Simulation summary

DFT-PBEsol predicts that the (110) zinc blende titanium carbide surface (6.7 Å film) has a theoretical bandgap of 0.35 eV. SevenNet-l3i5 (machine-learned potential) predicts that MoAl2 (space group Cmmm) has a lowest Γ-point phonon frequency excluding acoustic modes (imaginary reported as negative) of 107.8 1/cm. rev-vdW-DF2 gives a nanosheet of CdI2-type iron(II) bromide (space group P-3m1) (4 layers) a vacuum work function of 5.42 eV. DFT-PBE gives Ba2GeO6Re (space group P-3m1) an electronic density of states near the Fermi level (within about 0.4 eV) of 0.172 states/eV per atom, a spin polarisation of the electronic states near the Fermi level of 36.45 % and a maximum spin magnetic moment on a single atom of 2.128 μ_B. DFT-PBE gives V_Zn⁰ (site 1 of 4) in MgS3Zn2 (space group Cm) (36-atom cell) a net spin magnetisation per cell of 1.999 μ_B and a maximum spin magnetic moment on a single atom of 0.290 μ_B. PW91 predicts that Si substituting for Ga in InGaS2 (space group P63mc) (under +1.5% of biaxial strain in the (0001) plane, 25% Si) has a theoretical energy separation between the highest filled and lowest empty states of 0.000 eV. rev-vdW-DF2 gives the (100) N5Sc4Y surface (space group C2/m) (4.7 Å film) a vacuum work function of 4.05 eV. DFT-HSE06 predicts that the (11-20) AlN2Sc surface (space group P3m1) (6.7 Å film) has a theoretical direct gap Eg,dir of 3.264 eV. DFT-PBEsol predicts that Ga substituting for Si (next to 1 C) in Si3CGe2 (space group P3m1) (1 in 12) has an electronic density of states near the Fermi level (within about 0.4 eV) of 0.168 states/eV per atom. Experiment gives CoAl2O4 (Fd-3m) a band gap of 3.9 eV (powder, nanostructure, diffuse reflectance). DFT-r2SCAN predicts that Ag substituting for Co in CoAl2O4 (space group Fd-3m) (1 in 8) (remark: doubtful: the moment doesn't fit the electron count, so bands are partly filled on this k-mesh) has a theoretical largest spacing between adjacent energy levels near the Fermi level of 2.124 eV and a theoretical energy separation between the highest filled and lowest empty states of 0.000 eV. SevenNet-l3i5+D3(BJ) (machine-learned potential) gives BeLiP (space group P4/nmm) a formation energy from the elements of -0.63 eV/atom. PW91 gives CdAlGaS4 (space group I-4) (remark: doubtful: it includes the strain energy of another functional's geometry) a formation energy referenced to the I-4 phases of CdGa2S4 and CdAl2S4 of 0.834 meV atom⁻¹. DFT-PBEsol predicts that GeSi2C2Sn (space group P3m1) has an electronic density of states near the Fermi level (within about 0.4 eV) of 0.128 states/eV per atom. MACE-MPA-0 (machine-learned potential) predicts that Au9Cd3Pb2Sn (space group R3) has a formation energy from the elements of -0.10 eV/atom. DFT-PBE predicts that AsPPd2Sr (space group P4mm) has an electronic density of states near the Fermi level (within about 0.4 eV) of 0.397 states/eV per atom, a G_VRH of 33.78 GPa, an aggregate Young's modulus Y (VRH) of 87.41 GPa, an elastic stiffness coefficient c11 of 142.2 GPa, an elastic stiffness coefficient c12 of 47.94 GPa and an elastic stiffness coefficient c13 of 40.70 GPa. rev-vdW-DF2 gives a nanosheet of MoO6W (space group Pmn21) (1 layer) (remark: doubtful) a VBM depth below vacuum of 8.40 eV. DFT-r2SCAN predicts that GeN4Sn2 (space group P21/m) (remark: doubtful: two programs disagree under PBEsol) has a hole eff. mass (directional harmonic avg.) of 4.771 m_0. DFT-PBE gives C_N (site 2 of 8) in Ge2N8Si3Sn (space group Pm) (12.5% C) (remark: doubtful) a net spin magnetisation per cell of 0.208 μ_B and a maximum spin magnetic moment on a single atom of 0.072 μ_B. AM05 predicts that AlGaNP (space group P3m1) has a theoretical bandgap of 0.00 eV. DFT-PBEsol gives the (010) surface of GaAlS3 (space group Cm) (3.6 Å film) a surface energy γ of 0.44 J m-2. DFT (LDA) gives Hg substituting for Ga (site 2 of 3) in InGa3Te2Se2 (space group P3m1) (1 in 12) (remark: doubtful: it includes the strain energy of another functional's geometry) a substitution energy E_sub of 0.70 eV. DFT-PBE predicts that C2SiTi (space group P3m1) (remark: doubtful) has a hole eff. mass (directional harmonic avg.) of 1.660 m_0. r²SCAN+rVV10 gives V_O⁰ (next to 2 W) in IrO5W (space group Amm2) (28-atom cell, from the pure elements) (remark: doubtful: it includes the strain energy of another functional's geometry) an energy of formation of 5.14 eV. Measurements on undoped Ta2O5 (phase not stated) find a band gap of 4.0 eV (approximate). HSE06@PBE gives N substituting for O (site 3 of 3) in Ta2O5 (space group Cmmm) (10% N) (remark: doubtful) a theoretical largest spacing between adjacent energy levels near the Fermi level of 2.377 eV.